Computed values

When NbTa3N4 (space group P3m1) is calculated with r2SCAN meta-GGA, the computed E_g is 0.00 eV.

We ran revPBE on SnHfSr3O7 (space group I4mm) (under biaxial strain of +2.25% in the (001) plane) and found that its orientationally averaged effective hole mass (harmonic average) is 1.401 m_e.

We ran SevenNet-0 (machine-learned potential) on ZnCd2MgSe4 (space group R3m) and found that its E_form is -0.80 eV atom⁻¹.

We ran DFT (PBE) on Co8RhIr (space group P3m1) (under biaxial strain of +0.75% in the (0001) plane) and found that its N(E) within ~0.2 eV of E_F is 1.084 states/eV per atom, its electron spin polarization in an energy window around E_F is -35.11 %, its maximum local spin moment is 1.817 μ_B, its energy relative to the unstrained structure is 1.841 meV/atom and its average in-plane stress (tensile positive) is 3.483 GPa.

When Al2GaAsSb2 (space group P3m1) (under biaxial strain of +1% in the (11-20) plane) is calculated with DFT (PBE), the lattice strain perpendicular to the (11-20) planes is -0.551 %.

We ran PET-OMat-S+D3(BJ) (machine-learned potential) on NbTaSb2 (space group C2) and found that its E_form is -0.08 eV atom⁻¹.

We ran Vashishta (force field) on cubic indium phosphide (space group F-43m) (under biaxial strain of -4.5% in the (001) plane) (remark: without LO-TO splitting) and found that its highest Γ-point phonon frequency is 332 cm-1. Experimentally, unstrained InP (zinc blende (B3), F-43m) has a highest zone-centre phonon of 306.9 cm⁻¹ (confocal micro-Raman).

We ran r2SCAN meta-GGA on Ta2NbMoCo8 (space group P3m1) and found that its magnetic moment is 1.25 μB per atom.

We ran SevenNet-l3i5 (machine-learned potential) on Co2PBr (space group R3m) and found that its E_form is -0.11 eV atom⁻¹.

We ran SevenNet-l3i5 (machine-learned potential) on erbium niobate (ErNbO4) (space group I-4m2) (under biaxial strain of -2% in the (001) plane) and found that its energy relative to the unstrained structure is 9.055 meV/atom and its average in-plane stress (tensile positive) is -4.817 GPa.

We ran PET-OMat-S+D3(BJ) (machine-learned potential) on Bi5SbSe6 (space group P3m1) ([1-100], [0001] shear strain component = +6.75%) and found that its energy relative to the unstrained structure is 12.62 meV/atom and its shear stress τ is 2.097 GPa.

When Ca2VGe2O8 (space group P4bm) is calculated with r2SCAN meta-GGA, the magnetic moment is 0.08 μB per atom.

When MoW3Te8 (space group Pm) (2 GPa) is calculated with DFT-LDA, the N(E) within ~0.4 eV of E_F is 0.292 states/eV per atom.

When BaSrTi2O6 (space group P4/mmm) is calculated with PET-OMat-S (machine-learned potential), the mean atomic volume is 12.7 Å3/atom.

We ran DFT (PBE) on NiPd (space group R-3m) (uniaxial strain ∥ [11-20]: -1%) and found that its mean atomic volume is 13.3 Å3/atom.

We ran DFT (PBEsol) on InBAlN3 (space group P21) and found that its frequency of the lowest Γ-point optical mode (negative values denote imaginary frequencies) is 140.9 cm-1.